Calculated properties

Task: estimate the DFT-r2SCAN result for the erbium rhodium silicide Er2Rh3Si in R-3m, rhombohedral.
Answer: shear modulus 63 GPa and Young's modulus 167 GPa

Task: estimate the phonons alone in r²SCAN, at 300 K result for the nickel silicide Ni7Si3 in C2/m, monoclinic.
Answer: mean free path of electrons at 300 K in r2SCAN, with any correction for spin-orbit coupling 6.4 nm and phonon-limited resistivity at 300 K in r2SCAN, with any correction for spin-orbit coupling 21.99 μΩ cm

Q: What does DFT-r2SCAN give for intermetallic NpRh8 in I4/mmm, tetragonal?
A: The density is 13.29 g/cm³, the energy above competing phases is 60 meV/atom, the cohesive energy is 5.51 eV/atom and the states at Fermi level is 1.15 per eV per atom.

Q: What does Boltzmann equation in r²SCAN+rVV10 give for zinc-blende InP in F-43m?
A: The share of the lattice thermal conductivity that is tunnelling between modes at 300 K by the Boltzmann equation in r2SCAN is 0.40 %, the ratio of the best direction's lattice thermal conductivity to the worst's at 300 K by the Boltzmann equation in r2SCAN is 1.00, the lattice thermal conductivity in its worst direction at 300 K by the Boltzmann equation in r2SCAN is 71.14 W/(m K), the mean width of the phonons, as a share of their frequency, at 300 K by the Boltzmann equation in r2SCAN is 0.28 % and the mean lattice thermal conductivity at 300 K by the Boltzmann equation in r2SCAN is 71.14 W/(m K).
In the lab, it shows a thermal conductivity of 68 W/(m K) (zincblende, 298 K).

Task: estimate the r²SCAN's bands fitted to HSE06's (with spin-orbit coupling) result for epsilon-Ag2V4O11 in C2/m.
Answer: band gap of the bands used, in HSE06 with spin-orbit coupling 1.87 eV

Task: estimate the r²SCAN+DMFT at 600 K with a fixed double counting result for intermetallic Fe5Pd7 in C2/m, monoclinic.
Answer: resistivity's change with a tenth of the assumed scattering rate 4 %, paramagnet's power factor at 600 K by DMFT 0.1 μW/(cm K²) and paramagnet's electronic thermal conductivity at 600 K by DMFT 13.5 W/(m K)

Task: estimate the DFT-r2SCAN result for the cesium gadolinium sulfide CsGdS4 in P4/nbm, tetragonal.
Answer: magnetic moment 0.00 μB per atom

Task: estimate the r²SCAN+rVV10 result for the strontium platinum zinc silicide Sr2Pt3ZnSi4 in P-4m2, tetragonal.
Answer: shear modulus 52 GPa and Young's modulus 136 GPa

Task: estimate the HSE06+D3 result for bytízite (Cu3SbSe3).
Answer: formation energy -0.22 eV per atom
Measurements on it find a formation enthalpy of -164 kJ/mol, or -0.243 eV per atom (at 298 K, by electromotive force measurements).

Q: What does Boltzmann equation in PBEsol give for the scandium gallium sulfide Sc3GaS6 in R3, rhombohedral (temperature: 300)?
A: The mean lattice thermal conductivity at 300 K by the Boltzmann equation in PBEsol is 1.73 W/(m K), the lattice thermal conductivity in its worst direction at 300 K by the Boltzmann equation in PBEsol is 1.62 W/(m K), the ratio of the best direction's lattice thermal conductivity to the worst's at 300 K by the Boltzmann equation in PBEsol is 1.20, the mean width of the phonons, as a share of their frequency, at 300 K by the Boltzmann equation in PBEsol is 4.17 % and the share of the lattice thermal conductivity that is tunnelling between modes at 300 K by the Boltzmann equation in PBEsol is 24.38 %.

Q: What does DFT-r2SCAN give for arsenic pentaselenide in Fdd2, orthorhombic?
A: The magnetic moment is 0.00 μB per atom.

Task: estimate the DFT-r2SCAN result for intermetallic DySc2Bi in Cmcm, orthorhombic.
Answer: bulk modulus 65 GPa

Task: estimate the Boltzmann equation in r²SCAN+rVV10 result for the magnesium tin phosphide MgSnP2 in I-42d, tetragonal.
Answer: share of the lattice thermal conductivity that is tunnelling between modes at 300 K by the Boltzmann equation in r2SCAN 0.71 %, ratio of the best direction's lattice thermal conductivity to the worst's at 300 K by the Boltzmann equation in r2SCAN 1.13, lattice thermal conductivity in its worst direction at 300 K by the Boltzmann equation in r2SCAN 17.92 W/(m K), mean width of the phonons, as a share of their frequency, at 300 K by the Boltzmann equation in r2SCAN 0.75 % and mean lattice thermal conductivity at 300 K by the Boltzmann equation in r2SCAN 18.70 W/(m K)

Task: estimate the r²SCAN, with independent particles result for CsNa2BN2 in I4/mmm, tetragonal (gap: own, wavelength: 450, height: 90).
Answer: highest principal refractive index at 450 nm 2.17

Q: What does DFT-r2SCAN give for a (0001)-oriented surface of intermetallic Ti3TaCo8 in R3m, rhombohedral?
A: The surface energy is 2.65 J/m².

Task: estimate the DFT-r2SCAN result for Sr3La2Ge3O12 in Ia-3d.
Answer: bulk modulus 99 GPa

Q: What does r²SCAN+rVV10 give for the magnesium zirconium oxide MgZr6O12 in R-3, rhombohedral?
A: The ratio of the second-greatest to the greatest of the three principal plasma energies is 1, the share of sunlight that a flat surface absorbs is 82 %, the transmittance of daylight through a film 10 nm thick is 91 %, the plasmonic quality −ε1/ε2 at 1064 nm is 0.00, the reflectance at 1064 nm is 21 % and the contrast of the reflectance between polarisations at 1064 nm is 7 points.

Task: estimate the Boltzmann equation in r²SCAN+rVV10 result for AgScS2 in R3m.
Answer: mean width of the phonons, as a share of their frequency, at 300 K by the Boltzmann equation in r2SCAN 29.77 %

Q: What does DFT-r2SCAN give for intermetallic Zr4NiRu3 in Im-3m, cubic?
A: The shear modulus is 75 GPa and the Young's modulus is 197 GPa.

Q: What does DFT-HSE06 give for the hafnium tin oxide Hf3SnO8 in P2, monoclinic?
A: The volume is 12.2 Å³ per atom.

Q: What does DFT-r2SCAN give for Co2NiGe2 in Pmma?
A: The magnetic moment is 0.15 μB per atom.

Q: What does DFT-r2SCAN give for a (01-12)-oriented surface of Y8C3N in R-3m, rhombohedral?
A: The surface energy is 1.00 J/m².

Task: estimate the perturbation theory (r²SCAN) result for ScNbPd2Sn2 in R3m.
Answer: electronic permittivity, as AMSET was given it 20.7

Q: What does DFT-r2SCAN give for Hf4N3 in C2/m?
A: The formation energy is -1.65 eV per atom.